Simulation summary

PET-MAD-S 1.6+D3(BJ) (machine-learned potential) run on ordered Mg₀.₅Hg₀.₅Se (Pna2₁) finished: average volume per atom = 27.5 Å3/atom
HSE run on In₃Cu₂Ir (C2/m) finished: average volume per atom = 16.8 Å3/atom
r²SCAN run on GaAlSc₆O (F4̄3m) finished: average volume per atom = 18.8 Å3/atom
BLYP run on Cu₂GeTe₃ (Cm) finished: average volume per atom = 30.6 Å3/atom
GGA-PBEsol run on YLaN₂ (P4/mmm) finished: average volume per atom = 16.3 Å3/atom
MACE-MPA-0 (machine-learned potential) run on Ag₈As (I4/mmm) finished: average volume per atom = 18.1 Å3/atom
r2SCAN+D3(BJ)-ATM+SOC run on AlZnAuSc (F4̄3m) finished: average volume per atom = 16.6 Å3/atom
GGA-PBEsol run on Ga₄PBi₂Sb (P4̄2m) finished: average volume per atom = 27.6 Å3/atom
vdW-DF-C09 run on PtTaNbTe6 (Cm) finished: average volume per atom = 26.7 Å3/atom
rigid-ion Morse (force field) run on SnO2 (P6222) finished: average volume per atom = 24.0 Å3/atom [experiment: SnO2 (P42/mnm): volume 11.91 Å³/atom (diffraction)]
PET-MAD-S 1.6 (machine-learned potential) run on Heusler SnFe₂Ti finished: average volume per atom = 13.5 Å3/atom [experiment: volume 13.96 Å³/atom (diffraction)]
GGA-PBEsol run on Al3InSbTe3 (Immm) finished: average volume per atom = 25.2 Å3/atom
r²SCAN run on SnNi₃ (I4/mmm) finished: average volume per atom = 12.6 Å3/atom [experiment: SnNi3 (Fm-3m): volume 13.37 Å³/atom (diffraction)]
GGA-PBEsol run on SnAu₃In (Pmmn) finished: average volume per atom = 20.6 Å3/atom
r2SCAN+SOC run on MoW₂Nb (F4̄3m) finished: average volume per atom = 16.2 Å3/atom
GGA-PBEsol run on CsIF (I4/mmm) finished: average volume per atom = 33.2 Å3/atom
HSE run on SnLi₄SiS₆ (P1) finished: average volume per atom = 20.8 Å3/atom
r2SCAN0 run on ordered Hg₀.₅Zn₀.₅Te (I4̄2d) finished: average volume per atom = 31.3 Å3/atom
GGA-PBEsol run on Pd₂YSr (Pm) (remark: doubtful: it relaxed to a cell whose proportions differ from the given one's by over 8%) finished: average volume per atom = 23.8 Å3/atom
GGA-PBEsol run on Pd₂CoFe (I4/mmm) finished: average volume per atom = 13.0 Å3/atom
GGA-PBEsol run on PdNiSe₂ (Pnnm) finished: average volume per atom = 16.5 Å3/atom
GGA-PBEsol run on Bi₂PtSr₆ (P6̄2m) finished: average volume per atom = 35.2 Å3/atom
GGA-PBEsol run on Hg₂CdSeTe₂ (C2) finished: average volume per atom = 28.7 Å3/atom
r²SCAN run on Ti2Co3NiSi2Ge2 (C2) finished: average volume per atom = 13.1 Å3/atom
MACE-MPA-0 (machine-learned potential) run on Ag₄CoSc₅ (P4/mmm) finished: average volume per atom = 19.3 Å3/atom
GGA-PBEsol run on Zn₂HgMgTe₄ (I4̄2m) finished: average volume per atom = 30.8 Å3/atom
OFR2 run on Ru₃TaSi₂ (P4/mmm) finished: average volume per atom = 13.4 Å3/atom
GGA-PBEsol run on Ru₂FeSc₃Si₃ (Amm2) finished: average volume per atom = 14.8 Å3/atom
GGA-PBEsol run on Li₂SiS₃ (Imm2) finished: average volume per atom = 19.2 Å3/atom
SOGGA run on Li4V4Os4Sn3Pb (P-43m) finished: average volume per atom = 14.6 Å3/atom
GGA-PBEsol run on CsLiS (P21/m) (remark: doubtful: it relaxed to a cell whose proportions differ from the given one's by over 8%) finished: average volume per atom = 33.8 Å3/atom
GGA-PBEsol run on Mg₄Ba₄AsP₃O₂ (Amm2) finished: average volume per atom = 22.2 Å3/atom